DFT results

According to r²SCAN, the Sc3As2S (103) surface (space group Immm) has an E_surf of 0.69 J m-2. According to r²SCAN, Lu5In3 (space group P6_3/mcm) has a cell volume per atom of 27.1 Å³/atom. At the r²SCAN level, PaRhAl5 (space group P4/mmm) shows a width of the spectral range with hyperbolic behavior of 0.00 eV, a chroma C* of 2, a CIE 1976 lightness (L*) of 79.1, a color coordinate a* of 0.00, a b* value of 2 and a lowest plasma energy ħω_p over all polarisations of 2.28 eV. According to r²SCAN+rVV10, BaAu4Cd4 (space group P4_2/nmc) has a cell volume per atom of 23.5 Å³/atom. According to r²SCAN+rVV10, from the Fermi surface, Y2Ir2Sn (space group C2/c) has a mean free-carrier plasma frequency ωpl of 2.60 eV. At the Meep, on r²SCAN level, V8O (space group I4/mmm) shows a wire grid polarizer contrast ratio at 193 nm of 12.5 dB and a pass-axis transmittance of the wire grid at 193 nm of 30 %. According to r²SCAN, the Bi3GaO6 (110) surface (space group Cmc2_1) has an ionization potential (IP) of 5.57 eV. According to HSE, kesterite copper zinc germanium sulfide (space group I-4) has a theoretical Eg^dir of 1.91 eV and a theoretical fundamental gap including spin–orbit effects of 1.90 eV. Experimentally, it has a band gap of 2.25 eV (single crystal, spectroscopic ellipsometry at room temperature) and a band gap of 1.85 eV (kesterite, direct). At the r²SCAN+rVV10 level, Ag4TeS5 (space group I4/m) shows a density of 6.26 g/cm3, an E_compound − E_competing phases of 32 meV atom⁻¹, an atomisation energy per atom of 3.12 eV/atom and a total DOS at the Fermi energy of 0.42 per eV per atom. According to HSE06, with r²SCAN's spin-orbit correction, Li4PbO4 (space group Cmcm) has a theoretical energy gap of the photodiode's absorbing layer of 3.02 eV. According to r²SCAN, the Fe3Ni2 (105) surface (space group I4/mmm) has a workfunction of 4.86 eV. According to r²SCAN, the Ti4SiC2 (023) surface (space group Cmcm) has an E_surf of 2.34 J m-2.